Computed values

In4Se3S (R3m) (-2.4% biaxial strain in the (0001) plane) was studied in r2SCAN+D3(BJ) (remark: doubtful: it includes the strain energy of another functional's geometry), where its energy relative to the unstrained structure equals 5.697 meV atom⁻¹.
Within DFT (r2SCAN), orthorhombic Si3GeSn2 (#22) is found to have a N(E) within ~0.2 eV of EF of 0.369 states/eV per atom.
Within PET-OMat-S (machine-learned potential), trigonal AgInAu2Sn (#156) (+2.4% equibiaxial strain in (10-10)) is found to have an average volume per atom of 22.9 Å³ per atom.
L21 FeCo2Ge (under an applied pressure of 7.5 GPa) was studied in DFT-PBE, where its unit cell dimension a equals 5.664 Å, its calculated density equals 9.003 g/cc, its average nearest-neighbor distance equals 2.453 Å, its shortest Ge nearest-neighbour distance equals 2.453 Å, its distance from Ge to its farthest first-shell neighbor equals 2.453 Å and its dilatation ΔV/V equals -3.662 %. In experiments on FeCo2Ge (Fm-3m) at ambient pressure, a = 5.738 Å.
CsVMo2O8 (P-3m1) was studied in DFT (r2SCAN), where its formation enthalpy equals -2.36 eV per atom.
Within DFT-PBEsol, rhombohedral Cs2FCl (#166) (+2.4% equibiaxial strain in (0001)) is found to have a calculated Eg (direct) of 5.089 eV.
thortveitite (Sc2Si2O7) (#12) (-3% equibiaxial strain in (001)) was studied in GLLB-SC, where its calculated bandgap equals 8.05 eV.
orthorhombic Lu2FeCoC2 (#47) was studied in DFT-PBEsol, where its average volume per atom equals 13.8 Å³ per atom.
tetragonal Ba2ZrSnO6 (#123) was studied in DFT-PBEsol (remark: without LO-TO splitting), where its highest-frequency Γ mode without LO–TO splitting equals 705 cm^-1.
trigonal Pd3TeSe5 (#156) was studied in DFT (LDA) (remark: doubtful: it includes the strain energy of another functional's geometry), where its formation enthalpy equals -0.34 eV per atom.
Within DFT-PBE, rutile SnO2 (#136) is found to have a formation enthalpy of -1.64 eV per atom. When SnO2 (P42/mnm) is measured, the formation enthalpy is -581 kJ/mol, or -2.01 eV/atom (cassiterite, 298 K).
Within DFT-PBE, monoclinic Ti3CuAl2 (#10) (+2% equibiaxial strain in (001)) is found to have a net magnetization of 0.06 μB per atom.